[r2SCAN meta-GGA] ScPd2Sn2 in Pmmn: absorption of a small sphere in water (400 to 700 nm) = 16 μm²/μm³, absorption of a small sphere in water (700 to 1350 nm) = 5.5 μm²/μm³
[r2SCAN meta-GGA] ordered ScPdGa1.5Al0.5 in Cm: elastic constant (C44) = 87.0 GPa, elastic constant (C55) = 68.8 GPa, elastic constant (C66) = 40.9 GPa, elastic constant (C15) = -1.4 GPa, elastic constant (C25) = 2.8 GPa, elastic constant (C35) = 1.1 GPa
[HSE06 hybrid DFT] Na2InVBr6 in P1: calculated least direct gap = 1.36 eV
[r2SCAN+U] YCd2NpO6 in R3: electrons per atom (filled shells, Np 5f) = 3.6, band centre from the valence band top (filled shells, Np 5f) = -1.61 eV, electrons per atom (filled shells, O 2p) = 4.9, band centre from the valence band top (filled shells, O 2p) = -2.83 eV
[r2SCAN+rVV10] C15H13BrO3S in P2_1: electrons per atom (filled shells, C 2p) = 2.7, band centre from the valence band top (filled shells, C 2p) = -5.33 eV, electrons per atom (filled shells, H 1s) = 0.7, band centre from the valence band top (filled shells, H 1s) = -5.99 eV, electrons per atom (filled shells, O 2p) = 4.3, band centre from the valence band top (filled shells, O 2p) = -4.35 eV
[r2SCAN meta-GGA] YZnAlGe2 in P3m1: bulk modulus = 79 GPa
[r2SCAN meta-GGA] LiBa3RhO6 in C2/c: calculated least direct gap = 0.10 eV
[r2SCAN shifted to the HSE06 gap] Ba2AuF6 in Cmce: onset of direct absorption at 1 per μm = 4.23 eV, calculated onset above band gap = 1.55 eV, onset of direct absorption at 10 per μm = 4.34 eV, direct absorption at 589 nm = 0.00 per μm, efficiency of an ideal solar cell 0.5 μm thick by direct absorption = 0.0 %
[r2SCAN meta-GGA] EuHCl in P4/nmm: bulk over shear modulus = 1.59, longitudinal sound speed = 3.86 km/s, transverse sound speed = 2.26 km/s, mean sound speed = 2.50 km/s, Debye temperature = 281 K, minimum lattice thermal conductivity = 0.66 W/(m K)
[r2SCAN meta-GGA] LaBiO4 in P21/c: mean electron effective mass = 0.64 electron masses
[r2SCAN meta-GGA] Ca2Au7Sn2 in C2/m, 119Sn Mössbauer spectrum: isomer shift against CaSnO3 or SnO2 (Sn) = 2.35 mm/s, quadrupole splitting (Sn) = -1.67 mm/s, field gradient Vzz (Sn) = 20.2 ×10²¹ V/m², field gradient's asymmetry (Sn) = 0.11
[r2SCAN meta-GGA] Cu2AgGa2 in Cmmm: unscreened plasma energy of free electrons = 7.44 eV, least unscreened plasma energy over polarisations = 6.28 eV, lowest plasmon = 13.15 eV, plasmonic quality −ε1/ε2 at 633 nm = 0.72, sunlight absorbed by an opaque piece = 26 %, daylight through a 10 nm film = 22 %
[r2SCAN meta-GGA] Ca6AuZn5 in Cmmm: states at the Fermi level = 0.60 per eV per atom
[r2SCAN shifted to the HSE06 gap] Ba2Re6S11 in R-3c: calculated onset above band gap = 0.09 eV, onset of direct absorption at 10 per μm = 2.59 eV, direct absorption at 589 nm = 0.00 per μm, efficiency of an ideal solar cell 0.5 μm thick by direct absorption = 18.1 %
[HSE06 hybrid DFT] ordered Cs0.75Li0.25F in C2/m: calculated least direct gap = 7.82 eV, calculated band gap with spin-orbit coupling = 7.76 eV
[r2SCAN+U] CaNiP2O7 in P-1: field gradient Vzz (Ca) = 3.68 ×10²¹ V/m², field gradient's asymmetry (Ca) = 0.23, quadrupole coupling size (Ca) = 3.63 MHz, highest NQR line (Ca) = 0.774 MHz, field gradient Vzz (Ni) = 0.79 ×10²¹ V/m², field gradient's asymmetry (Ni) = 0.95
[r2SCAN meta-GGA] NiPd3Sb8 in R-3: nearest neighbours (Ni–Sb) = 2.60 Å, nearest neighbours (Pd–Sb) = 2.67 Å
[r2SCAN meta-GGA] MgPd4Sn5 in C2/m: states at the Fermi level per eV per atom of its element (Pd 4d) = 0.19, states at the Fermi level per eV per atom of its element (Sn 5s) = 0.13, states at the Fermi level per eV per atom of its element (Sn 5p) = 0.35
[r2SCAN meta-GGA] Ho2CuGe6 in Amm2: field gradient Vzz (Cu) = -0.98 ×10²¹ V/m², field gradient's asymmetry (Cu) = 0.26, quadrupole coupling size (Cu) = 5.22 MHz, highest NQR line (Cu) = 2.64 MHz
[r2SCAN meta-GGA] Zr2Rh2Au in P4/mbm: resistivity times mean free path along worst axis = 14.9 ×10⁻¹⁶ Ω m²
[r2SCAN meta-GGA] La2PH3 in P-3m1: formation energy = -1.10 eV per atom
[r2SCAN meta-GGA] TaFeIrGa in F-43m: shear modulus = 80.5 GPa, Young's modulus = 216 GPa, Poisson ratio = 0.34, density = 14.4 g/cm³, hydrostatic bulk modulus = 225 GPa, universal anisotropy index = 1.2
[r2SCAN+U] K2Co3V2O8(OH)2 in C2/m: quadrupole coupling size (V) = 0.467 MHz, highest NQR line (V) = 0.100 MHz, field gradient Vzz (H) = 3.82 ×10²¹ V/m², field gradient's asymmetry (H) = 0.02, quadrupole coupling size (H) = 0.264 MHz, highest NQR line (H) = 0.199 MHz
[r2SCAN+rVV10] CsRe3S4Br2 in P2_1/c: electron mass (at 5° from a) = 0.99 m_e, electron mass (at 5° from the normal to the ab plane) = 2.0 m_e, electron mass (along b) = 30 m_e
[r2SCAN meta-GGA] ScCo3C in Pm-3m: bulk modulus = 174 GPa
[r2SCAN meta-GGA] ZrIrIn in P-62m: resistivity times mean free path along worst axis = 48.8 ×10⁻¹⁶ Ω m², spin polarisation of current = 15 %
[r2SCAN meta-GGA] LaRh2GeBi in P4/nmm: field gradient's asymmetry (Bi) = 0.00, quadrupole coupling size (Bi) = 58.7 MHz, highest NQR line (Bi) = 9.78 MHz
[r2SCAN meta-GGA] BaZnSi in P6_3/mmc: interband ε2 (0.5 eV) = 8.2, interband ε2 (0.75 eV) = 9.7, interband ε2 (1 eV) = 10, interband ε2 (1.25 eV) = 21, interband ε2 (1.5 eV) = 19, interband ε2 (2 eV) = 11
[r2SCAN+rVV10 shifted to the HSE06 gap] Tl2OsCl6 in C2/m: refractive index at 589 nm (nearly perpendicular to the ab plane) = 1.87, refractive index at 589 nm (at 30° from a) = 2.27, refractive index at 589 nm (at 30° from b) = 2.43
[r2SCAN meta-GGA] Ni2Pd2Pt5 in C2/m: net magnetic moment = 0.44 μB per atom
[r2SCAN meta-GGA] DyHg2 in P6/mmm: volume = 23.6 Å³ per atom [observed: volume = 23.27 Å³/atom (diffraction)]
[r2SCAN+rVV10] C32H36Cl2N4O4Ru in P-1: field gradient Vzz (Ru) = 17.1 ×10²¹ V/m², field gradient's asymmetry (Ru) = 0.55, quadrupole coupling size (Ru) = 190 MHz, highest NQR line (Ru) = 54.2 MHz, field gradient Vzz (Cl) = 14.4 ×10²¹ V/m², field gradient's asymmetry (Cl) = 0.23